DFT results

Crystal; Symmetry; Case; Theory; Remark; Volume [Å³ per atom]; experiment
ordered In₀.₅Ga₀.₅S₀.₇₅Se₀.₂₅; R3m, no. 160; -; rVV10; -; 26; -
BaNiO₃; P6₃mc, no. 186; +3% uniaxial strain parallel to [112̄0]; DFT (r2SCAN); doubtful; 13; unstrained BaNiO3 (P63mc): volume = 13.20 Å³/atom (diffraction)
GaAsSe4; P-42c; -; PET-OMat-S+D3(BJ) (machine-learned potential); -; 28; -
TlSbF4; C2; +2% biaxial strain in the (001) plane; HISS; -; 22; unstrained TlSbF4 (P21/c): volume = 18.04 Å³/atom (diffraction)
BeCd4SSe4; Imm2; -; DFT (PBEsol); -; 25; -
Sr3BPO3; P63/mmc; -; DFT (PBEsol); -; 19; volume = 19.02 Å³/atom (diffraction)
ordered HgMo₀.₅W₀.₅O₄; C2, no. 5; -; r2SCAN+D3(BJ); -; 14; -
MoB2; P63/mmc; -; PET-OMat-S (machine-learned potential); -; 9; MoB2 (P6/mmm): volume = 8.27 Å³/atom (diffraction)